Simulation summary

Mn2CuO5 (space group C2/c) / r2SCAN+U+rVV10 / calculated direct gap Eg^dir 1.07 eV
Cd2HgSeS2 (space group Cmc2_1) / r2SCAN+rVV10 / calculated direct gap Eg^dir 0.80 eV
BaLi2SiTe4 (space group I-42m) / HSE06 / calculated direct gap Eg^dir 1.43 eV
Mg3K2S4 (space group P2/c) / HSE06 / calculated direct gap Eg^dir 4.34 eV
wurtzite MnO / r2SCAN+U / calculated direct gap Eg^dir 1.12 eV
BaNb2O11As2 (space group R-3m) / HSE06 / calculated direct gap Eg^dir 3.65 eV / calculated Eg^SOC 3.62 eV
Rb6O2Te (space group Fm-3m) / HSE06 / calculated direct gap Eg^dir 0.56 eV / calculated Eg^SOC 0.55 eV
CdMgSe2 (space group P-4m2) / HSE06 / calculated direct gap Eg^dir 2.50 eV
AgCdGaS3 (space group Cm) / HSE06 / calculated direct gap Eg^dir 1.56 eV
V3CaO8 (space group C2/m) / HSE06 / calculated direct gap Eg^dir 2.65 eV / density ρ 3.31 g/cm³ / formation energy with respect to competing phases 18 meV/atom
pseudobrookite-type TiSc2O5 / HSE06 / calculated direct gap Eg^dir 5.01 eV
AgIBr4 (space group C2/c) / HSE06 / calculated direct gap Eg^dir 2.90 eV / density ρ 3.80 g/cm³ / formation energy with respect to competing phases 10 meV/atom
double perovskite PtZnLa2O6 / HSE06 / calculated direct gap Eg^dir 3.35 eV
P2-CoNaO2 / HSE06 / calculated direct gap Eg^dir 4.18 eV
SrAg2V4O12 (space group P4/nbm) / HSE06 / calculated direct gap Eg^dir 3.80 eV / density ρ 4.06 g/cm³ / formation energy with respect to competing phases -23 meV/atom
Ba2P7Br (space group P2_1/m) / HSE06 / calculated direct gap Eg^dir 2.65 eV
BaSCl (space group Immm) / HSE06 / calculated direct gap Eg^dir 3.43 eV
Bi2Sr2S5 (space group Pnma) / HSE06 / calculated direct gap Eg^dir 1.80 eV / calculated Eg^SOC 1.27 eV
CaAg2S2 (space group P-3m1) / HSE06 / calculated direct gap Eg^dir 1.86 eV / calculated Eg^SOC 1.85 eV
calcite-type InBO3 (space group R-3c) / HSE06 / calculated direct gap Eg^dir 5.19 eV
AlInLi2S4 (space group I-4) / HSE06 / calculated direct gap Eg^dir 4.04 eV / calculated Eg^SOC 4.02 eV
Cd3MnTe4 (space group Pmm2) / HSE06 / calculated direct gap Eg^dir 2.01 eV / calculated Eg^SOC 1.80 eV
Ag2B2TeSe3 (space group C2) / HSE06 / calculated direct gap Eg^dir 2.18 eV / density ρ 6.19 g/cm³ / formation energy with respect to competing phases 114 meV/atom
BeMgSe2 (space group I-42d) / HSE06 / calculated direct gap Eg^dir 3.65 eV
AlAgTeSe (space group I2_12_12_1) / HSE06 / calculated direct gap Eg^dir 2.05 eV / calculated Eg^SOC 1.87 eV
Al2Se3 (space group R-3c) / HSE06 / calculated direct gap Eg^dir 2.25 eV; vs expt.: Al2Se3 (defect wurtzite, P63mc): band gap = 3.1 eV (300 K)
GaOF (space group Pnma) / HSE06 / calculated direct gap Eg^dir 4.72 eV
WHfO4 (space group Cmmm) / HSE06 / calculated direct gap Eg^dir 1.22 eV
chalcopyrite SnCdP2 / HSE06 / calculated direct gap Eg^dir 1.20 eV / calculated Eg^SOC 1.19 eV; vs expt.: band gap = 1.17 eV
dimorphite (As4S3) (space group Pnma) / HSE06 / calculated direct gap Eg^dir 2.86 eV
Ga2BaSiS6 (space group P1), spin-paired calculation / HSE06 / calculated direct gap Eg^dir 3.86 eV / density ρ 3.52 g/cm³; vs expt.: Ga2BaSiS6 (alloy, R3): band gap = 3.75 eV; Ga2BaSiS6 (trigonal, R3): density = 3.622 g/cm³ (calculated from lattice parameters, X-ray)
BeGeAs2 (space group I-42d) / HSE06 / calculated direct gap Eg^dir 1.69 eV